A neutral O vacancy in TiSiO4 (F-43m) (24-atom cell, from the pure elements) was studied in GGA-PBE, where its defect formation energy equals 5.64 eV.
Within GGA-PBEsol, the (1 0 0) facet of LiTaO3 (lithium tantalum oxide) (Cmcm) (13.2-Å-thick slab) is found to have an average distance from each atom to its closest neighbor of 1.893 Å, a slab thickness between the outermost nuclei of 12.59 Å and a shortest interatomic distance of 1.794 Å.
Within DFT-LDA, a (100) film of InBi (about 12 Å thick) is found to have a work function of 4.41 eV.
Within PET-OMat-S (machine-learned potential), a neutral Sn vacancy in ZnSnN2 (R3m) (28-atom cell, from the pure elements) is found to have a defect formation energy of 5.38 eV.
Within GGA-PBEsol, the rhombohedral LiNbO3(11-20) surface (R3c) (5.1-Å-thick slab) is found to have an ionization potential of 6.36 eV.
A P substitutional on As in Al2SbAs (P-4m2) (1/8 substitution) was studied in HSE06@PBE, where its calculated largest Eg near the Fermi energy equals 1.310 eV and its calculated energy separation between the highest filled and lowest empty states equals 1.310 eV.
Ga4AlN3P2 (R3m) was studied in r²SCAN, where its DOS within ~0.2 eV of EF equals 0.037 states/eV per atom.
the cubic BAs(1 1 0) surface (F-43m) (15.3-Å-thick slab) was studied in PBE+D3, where its ionization potential equals 5.08 eV.
Within GGA-PBEsol, Li (Im-3m) is found to have a DOS within ~0.4 eV of EF of 0.490 states/eV per atom, a direction-averaged ωp of 6.695 eV and an orientation-averaged ρλ product of 9.482 10⁻¹⁶ Ω m². Measurements on it find a plasma energy of 6.4 eV (Drude fit to optical data).
The (10-10) facet of HfZr2N3 (hafnium zirconium nitride) (P-3m1) (8.3-Å-thick slab) was studied in GGA-PBEsol, where its specific surface energy equals 2.85 J/m2.
A Co substitutional on Mn in Cu2Sb-type MnAlGe (P4/nmm) (with 25% cobalt) was studied in GGA-PBE, where its DOS within ~0.4 eV of EF equals 0.481 states/eV per atom, its spin polarization P close to the Fermi level equals -27.68 %, its net magnetic moment of the simulation cell (spin only) equals 4.332 μ_B and its largest local magnetic moment (spin contribution) equals 1.720 μ_B.
Within PW91, the (1 0 0) facet of Au-Cu-Sn compound AuCu2Sn (Ama2) (8.9-Å-thick slab) is found to have a DOS within ~0.2 eV of EF of 0.293 states/eV per atom.